{"formula": "HfVSe₄", "sg": "Cmmm, #65", "xc": "GGA-PBEsol", "lattice constant a [Å]": 8.648, "lattice constant b [Å]": 8.767, "lattice constant c [Å]": 3.610, "density [g/cm³]": 6.617, "mean distance to the nearest neighbour [Å]": 2.497, "shortest distance from Hf to its first shell of neighbours [Å]": 2.583}
{"formula": "LiLaCu₄Ge₄", "sg": "P4mm, #99", "xc": "GGA-PBE", "remark": "doubtful: it includes the strain energy of another functional's geometry", "formation energy [eV per atom]": -0.25}
{"formula": "ErFe₈Al₄", "sg": "I4/mmm, #139", "xc": "GGA-PBE", "remark": "4f levels left out", "calculated gap between filled and empty bands at the mesh's k-points, which can be wider than the band gap (0 if under 0.1 eV) [eV]": 0.00}
{"formula": "GaSb", "xc": "PW91", "volume [Å³ per atom]": 29.8}
{"formula": "ScGaN₂", "sg": "P4/mmm, #123", "xc": "GGA-PBEsol", "formation energy [eV per atom]": -1.05}
{"formula": "RuCu", "sg": "P3m1", "xc": "MACE-MPA-0 (machine-learned potential)", "remark": "without LO-TO splitting", "highest zone-center phonon frequency [cm⁻¹]": 236}
{"formula": "In₃GaP₄", "sg": "P4̄3m, #215", "xc": "r²SCAN", "volume [Å³ per atom]": 24.3}
{"formula": "InAl₃Sb₄", "sg": "Pmm2, #25", "case": "-2.25% (100) biaxial strain", "xc": "MACE-MPA-0 (machine-learned potential)", "energy relative to the unstrained cell [meV/atom]": 9.290, "mean in-plane stress, positive in tension [GPa]": -2.144}
{"formula": "Nb₃N₅", "sg": "Cmcm, #63", "case": "+1.2% [100] uniaxial strain", "xc": "GGA-PBE", "volume [Å³ per atom]": 13.0}
{"formula": "CoNbSe₄", "case": "free-standing 2D crystal", "xc": "GGA-PBEsol", "mean distance to the nearest neighbour [Å]": 2.439, "height between the outermost atoms [Å]": 3.357, "lattice constant a [Å]": 3.425, "lattice constant b [Å]": 5.499, "mean distance from the Co site to its 6 nearest neighbours [Å]": 2.420}
{"formula": "C15 RbBi₂", "case": "-1% (001) biaxial strain", "xc": "revPBE", "volume [Å³ per atom]": 40.1}
{"formula": "W₆Cr₇", "sg": "R3̄m, #166", "case": "+1.5% (0001) biaxial strain", "xc": "GGA-PBE", "strain normal to the (0001) plane [%]": -1.145}
{"formula": "WHfO₄", "sg": "Cmmm, #65", "xc": "PET-OMat-S (machine-learned potential)", "remark": "doubtful: it relaxed to a cell whose proportions differ from the given one's by over 8%", "volume [Å³ per atom]": 12.6}
{"formula": "Sr₂IrPdO₆", "sg": "I4/m, #87", "xc": "GGA-PBE", "remark": "doubtful", "density [g/cm³]": 7.112, "lattice constant c [Å]": 9.119, "mean distance from the Pd site to its 6 nearest neighbours [Å]": 2.219}
{"formula": "GaBAsP", "sg": "R3m, #160", "xc": "LDA", "volume [Å³ per atom]": 16.4}
{"formula": "WReTe₄", "sg": "P6̄m2, #187", "case": "external pressure of 6 GPa", "xc": "LDA", "density of states within about 0.2 eV of the Fermi level [states/eV per atom]": 0.591}
{"formula": "Eu2Ag8As", "sg": "Amm2", "xc": "PBE+U", "net magnetic moment [μB per atom]": 1.29}
{"formula": "Mn₃Fe₂TiO₈", "sg": "C2/m, #12", "xc": "PBE+U", "lattice constant a [Å]": 19.83, "lattice constant b [Å]": 6.183, "lattice constant c [Å]": 5.401, "β of the conventional cell [°]": 99.70}
{"formula": "Ga₃NO₃", "sg": "P6₃/m, #176", "case": "+0.5% (0001) biaxial strain", "xc": "GGA-PBEsol", "lattice constant a [Å]": 8.283, "lattice constant c [Å]": 3.099, "density [g/cm³]": 4.891, "mean distance to the nearest neighbour [Å]": 1.858, "shortest distance from Ga to its first shell of neighbours [Å]": 1.833, "longest distance from Ga to its first shell of neighbours [Å]": 1.897}
{"formula": "fluorite-type NiSi₂", "xc": "r²SCAN", "volume [Å³ per atom]": 13.0, "observed": "volume 13.17 Å³/atom (diffraction)"}
{"formula": "GaBNSb", "sg": "Pmm2, #25", "xc": "GGA-PBE", "formation energy [eV per atom]": 0.01}
{"formula": "Zr₃Si₃N₈", "sg": "R3, #146", "xc": "GGA-PBEsol", "calculated smallest direct gap [eV]": 2.423}
{"formula": "FeCo₂NiB₄", "sg": "Pm, #6", "xc": "MACE-MPA-0 (machine-learned potential)", "lowest optical phonon at the zone centre (negative if imaginary) [cm⁻¹]": 160.8}
{"formula": "L21 MnNi₂Ge", "xc": "GGA-PBEsol", "calculated band gap [eV]": 0.00}